DFT results

[PBE+D3(BJ)] rock-salt lutetium mononitride (remark: without LO-TO splitting): highest zone-center phonon = 247 cm-1 [observed: LuN (Fm-3m): highest zone-centre phonon 273 cm⁻¹ (film, far-infrared FTIR)]
[GGA-PBE] ordered Mg₀.₇₅Zn₀.₂₅O in Pm3̄m, under biaxial strain of -1% in the (001) plane (remark: without LO-TO splitting): highest zone-center phonon = 523 cm-1
[MACE-MPA-0 (machine-learned potential)] AlGaIn₂Se₆ in P6̄m2 (remark: without LO-TO splitting): highest zone-center phonon = 311 cm-1
[PET-OMat-S (machine-learned potential)] Cd₂MgSeTe₂ in P3m1 (remark: without LO-TO splitting): highest zone-center phonon = 241 cm-1
[Vashishta (force field)] α-quartz silicon dioxide in P3₁21, -1.5% biaxial (0001) strain at constant perpendicular cell length (remark: without LO-TO splitting): highest zone-center phonon = 601 cm-1 [observed: unstrained SiO2 (P3221): highest zone-centre phonon 1157 cm⁻¹ (1.5 K, infrared reflectivity fit)]
[MACE-MPA-0+D3(BJ) (machine-learned potential)] Na2ZnSiO4 in C2221 (remark: without LO-TO splitting): highest zone-center phonon = 932 cm-1
[PET-OMat-S (machine-learned potential)] SnSiO4 in Cmmm (remark: without LO-TO splitting): highest zone-center phonon = 794 cm-1
[optB88-vdW] Y₃C₂Br in P3̄m1 (remark: without LO-TO splitting): highest zone-center phonon = 534 cm-1
[SevenNet-l3i5 (machine-learned potential)] Mn2OS in P21/m (remark: doubtful: it relaxed to a cell whose proportions differ from the given one's by over 8%; without LO-TO splitting): highest zone-center phonon = 435 cm-1
[PET-OMat-S (machine-learned potential)] Ta₆C₅ in C2/m (remark: without LO-TO splitting): highest zone-center phonon = 700 cm-1
[DFT-LDA] MoTi in Cmmm (remark: without LO-TO splitting): highest zone-center phonon = 239 cm-1
[PET-OMat-S (machine-learned potential)] Ru₃Mn in P4/mmm (remark: without LO-TO splitting): highest zone-center phonon = 238 cm-1
[rev-vdW-DF2] 1T-germanium(IV) selenide in P3̄m1, constrained to the SnSe₂ lattice (remark: without LO-TO splitting): highest zone-center phonon = 243 cm-1
[rev-vdW-DF2] cubic strontium tin oxide in Pm3̄m (remark: without LO-TO splitting): highest zone-center phonon = 632 cm-1
[PET-OMAD-S+D3(BJ) (machine-learned potential)] GaTlSeTe in R3m (remark: without LO-TO splitting): highest zone-center phonon = 242 cm-1
[GGA-PBEsol] TlAuTe₂ in I4̄m2, under biaxial strain of -1.5% in the (001) plane (remark: without LO-TO splitting): highest zone-center phonon = 139 cm-1